ordered Cd₀.₅Hg₀.₂₅Mg₀.₂₅Se (space group Pmm2, no. 25) by PBEsol -> min. optical phonon freq. at Γ (imag. as negative) 26.04 cm⁻¹
NbS₂Se₂Sn (space group P-6m2, no. 187), at 1.5 GPa by LDA -> volume 20.1 Å^3/atom
Br₃Cl₃Li₅Na (space group P1, no. 1) by WC (remark: doubtful: it includes the strain energy of another functional's geometry) -> formation energy -1.77 eV atom⁻¹
As₂GeMg₂P₂Pb (space group C2, no. 5) by PET-MAD-S 1.6+D3(BJ) (machine-learned potential) -> volume 25.2 Å^3/atom
AgAlO₂ (space group P6₃/mmc, no. 194), +3% uniaxial strain along [0001] by r2SCAN (remark: without LO-TO splitting) -> ω_max(Γ) 782 cm⁻¹; vs lab value: unstrained AgAlO2 (3-layer polytype, R-3m): highest zone-centre phonon = 711 cm⁻¹ (powder, Raman)
In3GaTeSe2S (space group Cm) by r2SCAN+D3(BJ) -> mean bond length at the In site for 4-fold coordination 2.689 Å, mean bond length at the Ga site for 4-fold coordination 2.499 Å
GeO₆Pb₃ (space group R-3, no. 148) by r2SCAN -> density 9.926 g cm⁻³, average distance from each atom to its closest neighbor 2.074 Å, lattice parameter along the a axis 5.801 Å, c lattice constant 13.61 Å, average nearest-neighbor distance at the 6-coordinate Ge site 1.917 Å
Al₃Cu₂Ir₂Pt (space group Cmm2, no. 35) by PBEsol -> DOS within ~0.2 eV of E_F 0.346 states/eV per atom, VRH shear modulus G 65.79 GPa, polycrystalline Young's modulus (Hill) 178.2 GPa, Poisson's ratio (Voigt–Reuss–Hill average) 0.354, longitudinal sound speed in the polycrystalline material 4.900 km s⁻¹, transverse wave speed c_T in a polycrystalline solid 2.327 km s⁻¹
La2MnO4 (space group I4/mmm) by PBEsol -> total magnetic moment per atom 0.00 μB per atom
Zr3PtSe8 (space group P-3m1), at 1.5 GPa by LDA -> DOS within ~0.4 eV of E_F 0.196 states/eV per atom
CoCu₃ (space group R-3m, no. 166) by HSE12s -> total magnetic moment per atom 0.52 μB per atom
Ba6MgZnS8 (space group R32) by MACE-MPA-0 (machine-learned potential) -> VRH shear modulus G 20.37 GPa, polycrystalline Young's modulus (Hill) 51.76 GPa, stiffness matrix element C11 70.93 GPa, stiffness matrix element C12 24.76 GPa, stiffness matrix element C13 22.14 GPa, stiffness matrix element C33 59.77 GPa